Simulation summary

Formula & Symmetry & System & observed & Method & Remark & Result \\
\hline
C2HgN2 & I-42d & at 1.5 GPa & C2HgN2 (I-42d) at ambient pressure: density 3.996 g/cm³; C2HgN2 (I-42d) at ambient pressure: a = 9.692, c = 8.902 Å (diffraction) & r²SCAN+D3(BJ) & - & a 9.301 Å; lattice constant c 8.402 Å; crystal density 4.617 g cm⁻³; average distance from each atom to its closest neighbor 1.328 Å; shortest Hg–neighbor distance in the first coordination shell 2.025 Å; distance from Hg to its farthest first-shell neighbor 2.025 Å \\
AlBAs$_{2}$ & R3m, rhombohedral & -2% biaxial strain in the (0001) plane & - & GGA-PBEsol & - & a 3.604 Å; lattice constant c 18.77 Å; crystal density 4.428 g cm⁻³; average distance from each atom to its closest neighbor 2.164 Å; shortest Al–neighbor distance in the first coordination shell 2.339 Å; distance from Al to its farthest first-shell neighbor 2.468 Å \\
In$_{2}$GaAs$_{2}$Sb & P3m1, trigonal & -0.8% uniaxial strain along [0001] & - & r²SCAN & - & a 4.332 Å; lattice constant c 10.57 Å; crystal density 5.521 g cm⁻³; average distance from each atom to its closest neighbor 2.586 Å; shortest Ga–neighbor distance in the first coordination shell 2.451 Å; distance from Ga to its farthest first-shell neighbor 2.593 Å \\
HP-bismuth oxide & P31c, trigonal & -0.8% biaxial strain in the (0001) plane & unstrained Bi2O3 (α (bismite), P21/c): density 9.37 g/cm³ (calculated from unit cell, X-ray density) & r²SCAN & - & a 7.741 Å; lattice constant c 6.095 Å; crystal density 9.785 g cm⁻³; average distance from each atom to its closest neighbor 2.123 Å; shortest O–neighbor distance in the first coordination shell 2.118 Å; distance from O to its farthest first-shell neighbor 2.421 Å \\
KC$_{2}$N$_{2}$Br & C2/m, monoclinic & - & - & GGA-PBEsol & - & a 7.321 Å; lattice constant b 4.417 Å; lattice constant c 9.069 Å; crystal density 1.940 g cm⁻³; average distance from each atom to its closest neighbor 1.601 Å; conventional unit cell angle β 93.42 degrees \\
CsMgSbBr$_{6}$ & P312, trigonal & - & - & r²SCAN & - & a 7.103 Å; lattice constant c 8.233 Å; crystal density 3.501 g cm⁻³; average distance from each atom to its closest neighbor 2.810 Å; shortest Sb–neighbor distance in the first coordination shell 2.820 Å; distance from Sb to its farthest first-shell neighbor 2.820 Å \\
AgCuSb & F-43m & - & - & r²SCAN & - & a 6.158 Å; crystal density 8.337 g cm⁻³; average distance from each atom to its closest neighbor 2.667 Å; shortest Sb–neighbor distance in the first coordination shell 2.667 Å; distance from Sb to its farthest first-shell neighbor 2.667 Å \\
YMoO$_{3}$ & Pnma, orthorhombic & +2.4% uniaxial strain along [001] & - & HSE06 & not the ground state & a 5.718 Å; lattice constant b 7.779 Å; lattice constant c 5.525 Å; crystal density 6.293 g cm⁻³; average distance from each atom to its closest neighbor 2.135 Å; shortest Y–neighbor distance in the first coordination shell 2.236 Å \\
VMoPt4 & Pmmm & - & - & r²SCAN & - & a 2.736 Å; lattice constant b 3.897 Å; lattice constant c 8.310 Å; crystal density 17.38 g cm⁻³; average distance from each atom to its closest neighbor 2.711 Å; average distance between Mo and its 12 nearest neighbours 2.757 Å \\
B3As2Sb & I-4m2 & -2% biaxial strain in the (001) plane & - & r²SCAN & - & a 3.425 Å; lattice constant c 15.03 Å; crystal density 5.729 g cm⁻³; average distance from each atom to its closest neighbor 2.098 Å; shortest As–neighbor distance in the first coordination shell 2.073 Å; distance from As to its farthest first-shell neighbor 2.086 Å \\
Rh$_{5}$Zn & P4/mmm, tetragonal & +1.6% biaxial strain in the (001) plane & - & r²SCAN & - & a 2.748 Å; lattice constant c 10.97 Å; crystal density 11.62 g cm⁻³; average distance from each atom to its closest neighbor 2.658 Å; shortest Rh–neighbor distance in the first coordination shell 2.636 Å; distance from Rh to its farthest first-shell neighbor 2.748 Å \\
rock-salt NaBr & Fm-3m & at 3 GPa & NaBr (Fm-3m) at ambient pressure: density 3.2 g/cm³ (single crystal, 293 K); NaBr (rock salt, Fm-3m) at ambient pressure: a = 5.973 Å & GGA-PBEsol & - & a 5.720 Å; crystal density 3.652 g cm⁻³; average distance from each atom to its closest neighbor 2.860 Å; shortest Na–neighbor distance in the first coordination shell 2.860 Å; distance from Na to its farthest first-shell neighbor 2.860 Å; ΔV/V$_{0}$ -10.18 % \\